DFT results

tantalum monoxide (TaO) in R-3m; WC; density of states N(E) averaged over approximately EF ± 0.2 eV 0.428 states/eV per atom; average band velocity magnitude at EF 7.786 10⁵ m/s
Ti-Pd-Au compound Ti2PdAu in Fm-3m, on the lattice of Sc2PdAu; r2SCAN; net magnetization 0.7 μB/atom
Ag2PbBr4 in C2/m, +0.75% biaxial strain in the (010) plane; r2SCAN (remark: doubtful: it relaxed to a cell whose proportions differ from the given one's by over 8%); frequency of the lowest Γ-point optical mode (negative values denote imaginary frequencies) 15.78 cm⁻¹
Sr2AuN (strontium gold nitride) in R-3m; HSE06; cell volume per atom 25 Å3/atom [lab value: Sr2AuN (Cmcm): volume = 23.61 Å³/atom (diffraction)]
Na2YBiTe3Se in Pm; LDA (remark: doubtful: it includes the strain energy of another functional's geometry); enthalpy of mixing ΔH_mix from the P2/m end members Na2YBiSe4 and Na2YBiTe4 3.938 meV per atom
InCu2Bi in Pmmn; r2SCAN; cell volume per atom 20 Å3/atom
Li-Zr compound LiZr3 in Pmmn; SevenNet-l3i5 (machine-learned potential) (remark: without LO-TO splitting); highest optical phonon frequency at Γ 440 cm⁻¹
kesterite Cu2ZnSnSe4 in I-4, +2% biaxial strain in the (001) plane; HSE06; calculated minimum direct band gap 0.681 eV [lab value: unstrained Cu2ZnSnSe4 (I-4): band gap = 1.0 eV]
AlB2As3 in P3m1; rSCAN; cell volume per atom 17 Å3/atom
Cu2CdGeS2Se2 in Fmm2; r2SCAN; electron effective mass 0.10 m_e
RbLiZnS2 (rubidium lithium zinc sulfide) in I-4m2; r2SCAN; formation energy from the elements -1.3 eV atom⁻¹
Rb3SeO4F in P-43m; r2SCAN; cell volume per atom 21 Å3/atom
Sr2AuO2Br in R-3m; BLYP; calculated minimum direct band gap 2.842 eV
Ba-La-Au-Zn compound BaLaAu2Zn2 in P-3m1; PBEsol; bulk modulus B 57 GPa
Y2IrCuC (yttrium iridium copper carbide) in P4/mmm, on the lattice of Y2IrAuC; r2SCAN; ρ0λ along c 17.67 10⁻¹⁶ Ω m²
Na5InO4 (sodium indium oxide) in P2/m; PBEsol (remark: without LO-TO splitting); highest optical phonon frequency at Γ 455 cm⁻¹
BaSrSTe in R3m; r2SCAN; static dielectric constant 12
Nb-Cr-Mn compound Nb2CrMn in Fm-3m; r2SCAN; cell volume per atom 14 Å3/atom
CdZnSeTe in Cc; PBEsol; cell length a 8.605 Å; cell parameter along the b axis 8.604 Å; unit-cell edge length c 7.352 Å; D_calc 5.737 g/cc; mean distance to the closest neighbouring atom 2.544 Å; β angle of the conventional unit cell 125.2 deg
TiRh3 in R-3m; HSE12s; cell volume per atom 14 Å3/atom [lab value: TiRh3 (Pm-3m): volume = 13.96 Å³/atom (diffraction)]
Y2ZnSi2 (yttrium zinc silicide) in Immm; PBEsol (remark: without LO-TO splitting); highest optical phonon frequency at Γ 352 cm⁻¹
MgBeZn2S4 (magnesium beryllium zinc sulfide) in R3m; r2SCAN+SOC (remark: doubtful: it includes the strain energy of another functional's geometry); formation energy from the elements -1.2 eV atom⁻¹
Rh-Zn compound Rh5Zn in P4/mmm, +2.4% biaxial strain in the (001) plane; mBEEF; density of states N(E) averaged over approximately EF ± 0.2 eV 1.219 states/eV per atom; elastic strain energy 16.85 meV per atom; average of the two in-plane principal stresses (tension taken as positive) 8.285 GPa
KSePTe in Cc; r2SCAN (remark: doubtful); electron effective mass 1.69 m_e